First-principles data

With r2SCAN+D3(BJ), we obtain for triclinic C4H5BrN2O (P-1) (-2% biaxial strain parallel to (001)) (remark: doubtful) a me* of 3.77 m_e.
Calculations on Ca2Pd2TeSeO12 (C2) with MACE-MPA-0 (machine-learned potential) yield a mean atomic volume of 13.2 Å^3/atom.
With r2SCAN meta-GGA, we obtain for orthorhombic NiMo5Nb6 (Immm) a DOS within ~0.4 eV of EF of 0.696 states/eV per atom, a modulus of rigidity (Hill average) of 85.02 GPa, a Young's modulus (Voigt–Reuss–Hill average) of 225.7 GPa, a ν (Hill average) of 0.327, a longitudinal wave speed cL in a polycrystal of 5.974 km/s and an aggregate shear-wave velocity VS of 3.027 km/s.
Calculations on MgPbP2 (I-42d) (+0.8% uniaxial strain along [001]) with DFT (PBEsol) yield an E_onset (α = 10 μm⁻¹) of 1.299 eV, a R at 589 nm of 35.61 %, a RI at 589 nm of 3.258, an optical extinction coefficient at a wavelength of 589 nm of 1.453, a RI at 193 nm of 1.359 and an optical extinction coefficient at a wavelength of 193 nm of 2.339.
With rev-vdW-DF2, we obtain for orthorhombic ZrS5 (Cmcm) a RI at 589 nm of 3.354, a RI at 193 nm of 1.657 and an optical extinction coefficient at a wavelength of 193 nm of 1.825.
With DFT (PBEsol), we obtain for hexagonal TlSb2 (P6/mmm) (lattice parameters set to TlBi2 values) (remark: doubtful) a mean magnitude of the group velocity on the Fermi surface of 9.562 10⁵ m/s.
With OFR2, we obtain for trigonal Nb2V2CN (P3m1) a formation enthalpy of -0.76 eV/atom.
With DFT-LDA, we obtain for Sr2CaAsPO8 (R3m) a computed bandgap of 4.48 eV.
With DFT-LDA, we obtain for BAlN2 (Pca21) a computed Eg (direct) of 4.515 eV.
With rVV10, we obtain for orthorhombic CClN (Imm2) a formation enthalpy of 0.24 eV/atom.
Calculations on monoclinic indium tantalate with DFT (PBEsol) yield a mean atomic volume of 12.1 Å^3/atom. When InTaO4 (P2/c) is measured, the volume is 11.98 Å³/atom (diffraction).
With mTASK, we obtain for hexagonal In2PdLu6 (P-62m) (lattice parameters set to Y6PdIn2 values) a DOS within ~0.2 eV of EF of 0.795 states/eV per atom.
With r2SCAN meta-GGA, we obtain for trigonal Sn2Mg4STe5 (P3m1) a mean atomic volume of 27.1 Å^3/atom.
Calculations on orthorhombic GaNiW (Cmmm) with r2SCAN meta-GGA (remark: doubtful: the average over energy may be far from the value at the Fermi level itself, and can even change the other way) yield a DOS within ~0.2 eV of EF of 0.553 states/eV per atom.
Calculations on monoclinic Sn3Ni3Cu (Cm) (lattice parameters set to AuNi3Sn3 values) with DFT (PBEsol) yield a DOS within ~0.2 eV of EF of 0.489 states/eV per atom.
Calculations on tetragonal NiFeRh2Zr8 (P4212) (-2.25% biaxial strain parallel to (001)) with DFT (PBEsol) yield a computed bandgap of 0.00 eV.